DFT results

Crystal  Symmetry  Theory  Remark  Theoretical band gap [eV]  measured
monoclinic Ag2CdSnTe3Se  Cm, no. 8  r2SCAN+rVV10  -  0.1  -
monoclinic NiAl15Ge16O48  C2, no. 5  DFT-HSE06  -  2.3  -
CsCuO  Cmcm  DFT-HSE06  -  2.4  -
orthorhombic TbAsTe  Pnma, no. 62  DFT-r2SCAN  4f levels left out  0.0  -
orthorhombic gadolinium manganese oxide (GdMn2O5)  Pbam, no. 55  DFT-r2SCAN  -  1.5  -
monoclinic hafnium titanium nitride (HfTi5N5)  Cm, no. 8  DFT-r2SCAN  -  0.0  -
orthorhombic neodymium copper germanide (Nd3Cu4Ge4)  Immm, no. 71  DFT-PBEsol  4f levels left out  0.0  -
Ag40SnSi7O32  Cm  HSEsol  -  1.6  -
tetragonal Li2AgSn2 intermetallic  I4_1/amd, no. 141  DFT-r2SCAN  -  0.0  -
monoclinic bismuth scandium oxide (BiScO4)  P2/c, no. 13  DFT-HSE06  -  2.6  -
orthorhombic perovskite SrPbO3  -  DFT-HSE06  -  1.4  band gap 1.76 eV (optical)
Cu2ZnSiSe2S2  C2  DFT-HSE06  -  2.5  -
tetragonal Sc2CoZn intermetallic  P4/mmm, no. 123  DFT-r2SCAN  -  0.0  -
rhombohedral NbZn3Ga3 intermetallic  R-3m, no. 166  DFT-r2SCAN  -  0.0  -
triclinic magnesium gallium vanadium oxide (Mg7GaV8O16)  P-1, no. 2  r2SCANh  -  0.8  -
monoclinic calcium niobium oxide (Ca2Nb3O8)  C2/m, no. 12  DFT-HSE06  -  1.1  -